DFT-PBE run on Na2PtH4 (I4/mmm) finished: volume = 14 Å³ per atom; vs experiment: volume 13.49 Å³/atom (diffraction)
DFT-r2SCAN run on orthorhombic NbO₃Sr (Cmcm), at a pressure of 5 GPa finished: volume = 12 Å³ per atom; vs experiment: NbO3Sr (Pnma) at ambient pressure: volume 13.07 Å³/atom (diffraction)
DFT-PBE run on orthorhombic NiPdSi₂ (Pmn2₁) finished: volume = 14 Å³ per atom
DFT-PBE run on monoclinic Ge₂HfNiSi₂ (C2) finished: volume = 16 Å³ per atom
rev-vdW-DF2 run on half-Heusler LuPtBi (F-43m) finished: volume = 25 Å³ per atom
EAM (force field) run on rhombohedral PdPt₃ (R3̄m) finished: volume = 15 Å³ per atom
DFT-PBE run on monoclinic F₃MgN₃Pt₃ (Pm), biaxial ε∥ = -1%, (001) plane finished: volume = 14 Å³ per atom
PET-OMAD-S (machine-learned potential) run on Zn3P2 (Ia-3), at 5 GPa finished: volume = 17 Å³ per atom; vs experiment: Zn3P2 (P42/nmc) at ambient pressure: volume 18.59 Å³/atom (diffraction)
PBE+U run on hexagonal Ba₃Co₂MoO₉ (P6₃/mmc) finished: volume = 13 Å³ per atom
DFT-PBE run on monoclinic GaInS₃ (C2/m), biaxial ε∥ = -2%, (100) plane finished: volume = 23 Å³ per atom
DFT-PBE run on tetragonal Co₅NiTa₂Ti₂ (P4/mmm) finished: volume = 13 Å³ per atom
MACE-MPA-0 (machine-learned potential) run on orthorhombic O₆PbSrZr₂ (Amm2) finished: volume = 15 Å³ per atom
DFT-PBEsol run on Cd2HgZnS4 (P3m1), -1% uniaxial strain along [11-20] finished: volume = 23 Å³ per atom
DFT-PBEsol run on cubic diamond (carbon) finished: volume = 6 Å³ per atom; vs experiment: volume 5.67 Å³/atom (323 K, diffraction)
non-SCC DFTB (tight binding) run on beta-silicon nitride (P6₃/m) finished: volume = 10 Å³ per atom; vs experiment: volume 10.39 Å³/atom (150 K, diffraction)
PBE+D3(BJ) run on tetragonal Bi₂Cl₂OS (P4̄m2) finished: volume = 22 Å³ per atom
DFT (LDA) run on rhombohedral CaPbSe₂ (R3̄m) finished: volume = 27 Å³ per atom
MACE-MPA-0 (machine-learned potential) run on trigonal AlGaInN₃ (P3m1) finished: volume = 13 Å³ per atom
PET-MAD-S 1.6 (machine-learned potential) run on monoclinic Al₅Ga₃Sr₂ (P2), -1.2% strain applied along the [001] axis finished: volume = 21 Å³ per atom
DFT-PBE run on orthorhombic C₂MnV₂ (Pbam) finished: volume = 9 Å³ per atom
DFT-PBE run on hexagonal N₂TaTi (P6̄m2) finished: volume = 10 Å³ per atom
DFT-r2SCAN run on TaV2MoCN3 (P3m1), -1.2% biaxial strain in the (0001) plane finished: volume = 9 Å³ per atom
DFT-PBE run on ZrMoN2 (P-6m2) finished: volume = 11 Å³ per atom
PBE+D3(BJ) run on rhombohedral Hg₂IP (R3m), +1.2% strain applied along the [112̄0] axis finished: volume = 32 Å³ per atom
DFT-PBEsol run on monoclinic Al₆As₂PSb₃ (Cm) finished: volume = 26 Å³ per atom
WC run on SiSn (Pmma), -3% uniaxial strain along [010] finished: volume = 27 Å³ per atom
MACE-MPA-0 (machine-learned potential) run on ZnSO4 (I-4) finished: volume = 16 Å³ per atom; vs experiment: ZnSO4 (Pnma): volume 11.55 Å³/atom (diffraction)
MACE-MPA-0 (machine-learned potential) run on NiCu2Zn (P4/mmm) finished: volume = 12 Å³ per atom; vs experiment: volume 12.01 Å³/atom (diffraction)
DFT-PBE run on cubic Al₃GaN₄ (P4̄3m) finished: volume = 11 Å³ per atom
PET-MAD-S 1.6 (machine-learned potential) run on rock-salt lanthanum nitride (Fm3̄m) finished: volume = 18 Å³ per atom; vs experiment: volume 18.50 Å³/atom (diffraction)
rigid-ion Morse (force field) run on tetragonal Ba₂O₆SnZr (P4/mmm), at a pressure of 4 GPa finished: volume = 14 Å³ per atom
DFT (LDA) run on trigonal SSeZn₂ (P3m1), -1% strain applied along the [112̄0] axis finished: volume = 20 Å³ per atom